DFT results

1. trigonal Ni$_3$AuSn$_2$ [P$\bar{3}$m1]: PET-OMat-S (machine-learned potential) enthalpy of formation -0.13 eV/atom
2. orthorhombic MgZnGeO$_4$ [Imma]: rigid-ion Morse (force field) Hill-averaged shear modulus G$_H$ 87.95 GPa, Young's modulus (Voigt–Reuss–Hill average) 226.3 GPa, Γ-point frequency of the computational cell's topmost phonon branch 883.5 cm-1, enthalpy of mixing ΔH$_{mix}$ from the Fd$\bar{3}$m end members Mg$_2$GeO$_4$ and Zn$_2$GeO$_4$ 1.143 meV/atom, Voigt-Reuss-Hill Poisson ratio ν$_{VRH}$ 0.286, aggregate compressional wave velocity V$_P$ 7.473 km/s
3. cubic BaFeO$_3$ [Pm$\bar{3}$m], at p = 6 GPa: PBEsol cell volume per atom 11.3 A^3/atom [experiment: BaFeO3 (R3m) at ambient pressure: volume = 13.08 Å³/atom (293 K, diffraction)]
4. monoclinic Ba$_4$PtP [P2/m]: r2SCAN softest optical mode frequency at q = 0 (negative if unstable) 46.31 cm-1